Formula	Space group	Case	Functional	Result	observed
WCoB	#189	spin polarization neglected	r²SCAN	mean atomic volume 10.2 Å³ per atom	WCoB (Pnma): volume = 10.20 Å³/atom (diffraction)
hexagonal La2O3	P-3m1	-	r²SCAN	mean atomic volume 16.4 Å³ per atom	La2O3 (Ia-3): volume = 18.62 Å³/atom (diffraction)
Cm2Mo3Si4	P21/c	-	GGA-PBE	mean atomic volume 17.1 Å³ per atom	-
LiAuSn	#194	-	r²SCAN	mean atomic volume 19.4 Å³ per atom	volume = 19.01 Å³/atom (diffraction)
GdNiGe	#62	-	r²SCAN	net magnetic moment μ 0.00 μB per atom	-
SrZnAl	#194	-	r²SCAN	modulus of rigidity 20 GPa; modulus of elasticity 51 GPa	-
Cs2PbHgF6	#225	-	r2SCAN+rVV10	density 6.40 g/cm3; decomposition energy (negative if stable) 7 meV per atom; cohesive energy (E_coh) 3.56 eV atom⁻¹	-
Cs2HfBi2	#72	-	r2SCAN+rVV10	ΔE_f -0.46 eV atom⁻¹	-
NiTi2N3	#12	-	r²SCAN	density 5.07 g/cm3; cohesive energy (E_coh) 5.95 eV atom⁻¹	-
CsInTe2	I4/mcm	-	HSE	mean atomic volume 40.9 Å³ per atom	CsInTe2 (C2/c): volume = 42.56 Å³/atom (293 K, diffraction)
Mg4TlSb2As	P4/mmm	-	HSE	calculated minimum vertical gap between the valence and conduction bands 1.55 eV	-
Ba2AuN	P-3m1	-	r2SCAN+rVV10	density 7.38 g/cm3; decomposition energy (negative if stable) 36 meV per atom; cohesive energy (E_coh) 3.95 eV atom⁻¹	-
CsMn2SnO6	#6	-	GGA-PBE	ΔE_f -1.67 eV atom⁻¹	-
Y(OH)S·H2O	Pmm2	-	r2SCAN+rVV10	mean atomic volume 10.9 Å³ per atom	-
BC2N	#160	-	GGA-PBE	compression modulus 390 GPa	BC2N (cubic): bulk modulus = 282 GPa (298 K, extrapolated to zero pressure, X-ray diffraction compression)
Eu(OH)2I	#11	-	r2SCAN+rVV10	calculated band gap 0.00 eV	-